DFT results

compound, space group, experimental value, theory, result
β-Co, -, "C44 92 GPa (298 K), Poisson's ratio 0.337 (β (fcc), 298 K); Co (P63/mmc): plasma energy 3.97 eV (Drude fit by eye to infrared optical constants), product of resistivity and mean free path 12.2 10⁻¹⁶ Ω m² (film, by Fuchs' model, Fuchs-Sondheimer fit of resistivity against thickness); Co (cubic close-packed (fcc), nanocrystalline, Fm-3m): ordered moment 1.8 μB (film, 21.6 nm, for Co, 300 K, SQUID magnetometry); Co (hcp, P63/mmc): longitudinal speed of sound 5730 m/s, or 5.73 km/s (293 K)", PBEsol, "elastic constant C44 165.7 GPa; largest spin moment on one atom 1.731 μB; Drude plasma energy (mean over directions) 7.688 eV; resistivity times mean free path, ρλ (mean over directions) 4.459 10⁻¹⁶ Ω m²; Poisson's ratio (Hill average) 0.286; longitudinal speed of sound in a polycrystal 6.502 km/s"
TiTaNbN3, "P3m1, No. 156", "TiTaNbN3 (alloy, Fm-3m): Debye temperature 673 K (calorimetric, T^3 term of low-temperature heat capacity)", PET-OMat-S (machine-learned potential), elastic constant C44 159.3 GPa; Poisson's ratio (Hill average) 0.334; longitudinal speed of sound in a polycrystal 6.639 km/s; transverse speed of sound in a polycrystal 3.317 km/s; elastic Debye temperature 506.0 K
wurtzite InSb, -, "InSb (F-43m): Poisson's ratio 0.298 (isotropic average of measured elastic constants), microindentation hardness 225 kgf/mm², longitudinal speed of sound 3.7 km/s, transverse speed of sound 1.91 km/s (293 K); InSb (zincblende, F-43m): Debye temperature 200 K (0 K)", WC, elastic constant C44 16.22 GPa; Poisson's ratio (Hill average) 0.303; Vickers hardness (empirical estimate) 2.977 GPa; longitudinal speed of sound in a polycrystal 3.524 km/s; transverse speed of sound in a polycrystal 1.874 km/s; elastic Debye temperature 190.6 K
CdO, "P63/mmc, No. 194", -, PET-OMAD-S (machine-learned potential), elastic constant C44 9.31 GPa